First-principles data

At the MS2 level, hexagonal lanthanum scandate [P-6m2] shows a volume of 18.6 Å3/atom. Experimentally, LaScO3 (Pnma) has a volume of 13.31 Å³/atom (diffraction).